Ag24NbSb7S32 in Cm; r²SCANh; cell volume per atom 24.1 Å³/atom
ScZrSb in I4/mmm; r2SCAN; cell volume per atom 23.1 Å³/atom
TaPd₆Ag in P4/mmm; r2SCAN; cell volume per atom 15.3 Å³/atom
Y₄AlSe₃ in I4/mmm; r2SCAN; cell volume per atom 24.9 Å³/atom
CuGeSiP₃ in Cm; HSE06; cell volume per atom 18.6 Å³/atom
La₂Be₂O₅ in C2/c; r2SCAN; cell volume per atom 11.4 Å³/atom
Cr₃Ni₁₂Zn in P4/mmm; r2SCAN; cell volume per atom 11.0 Å³/atom
Fe₂CoAl in F4̄3m; r2SCAN; cell volume per atom 11.7 Å³/atom
Ni₅(PO₄)₄ in P1̄; r2SCAN; cell volume per atom 10.5 Å³/atom
SrAu10Zn2 in Fmmm; r2SCAN; cell volume per atom 18.8 Å³/atom
Rb₂Nb₃F₉ in C2/m; r2SCAN; cell volume per atom 17.6 Å³/atom
weberite Pb₂Sb₂O₇ in Ima2; HSE06; cell volume per atom 14.1 Å³/atom [experimental value: volume 13.93 Å³/atom (diffraction)]
Y₄CSe₃ in I4/mmm; r2SCAN; cell volume per atom 22.4 Å³/atom
SrMg8Zn3Te12 in P1; r²SCAN+rVV10; cell volume per atom 33.2 Å³/atom
Y₂Ni₂In in Cmmm; r2SCAN; cell volume per atom 20.3 Å³/atom
kesterite Ag₂ZnSnS₄; r²SCAN+rVV10; cell volume per atom 22.6 Å³/atom
YPd in Cmcm; r²SCAN+rVV10; cell volume per atom 22.0 Å³/atom
Sc₂NpO₆ in P4₂/mnm; r2SCAN; cell volume per atom 12.8 Å³/atom
V₂Ru₃Be in P4/mmm; r2SCAN; cell volume per atom 12.5 Å³/atom
BaAg₂SiS₄ in I222; r²SCAN+rVV10; cell volume per atom 22.6 Å³/atom
Sc₈Ti₉RhB₃₆ in R3̄m; PBEsol; cell volume per atom 9.0 Å³/atom
CePd5As in P4/mmm; r2SCAN; cell volume per atom 17.4 Å³/atom
Ba₃Mo₂O₈ in C2; r²SCAN+U; cell volume per atom 16.9 Å³/atom
InSn₆Te₈ in R3̄; r²SCAN+rVV10; cell volume per atom 34.1 Å³/atom
Cd₆FeO₈ in I4/mmm; r2SCAN; cell volume per atom 13.3 Å³/atom
Ba₃Dy₄O₉ in R32; r2SCAN; cell volume per atom 17.0 Å³/atom [experimental value: Ba3Dy4O9 (R3): volume 17.13 Å³/atom (diffraction)]
Cu₂MoSe₄ in I4̄2m; r²SCAN+D4; cell volume per atom 23.4 Å³/atom
MgNbFe4 in F-43m; PBEsol; cell volume per atom 12.6 Å³/atom
ordered Na₀.₁₂₅Li₀.₈₇₅Mg₆ScO₈ in I4/mmm; r2SCAN; cell volume per atom 9.4 Å³/atom
WNi₃ in I4/mmm; r2SCAN; cell volume per atom 11.6 Å³/atom
Ca₂InN in Cmcm; r²SCAN+rVV10; cell volume per atom 21.7 Å³/atom [experimental value: volume 22.16 Å³/atom (diffraction)]
Ni3Al15Ge4 in Im-3m; r2SCAN; cell volume per atom 16.7 Å³/atom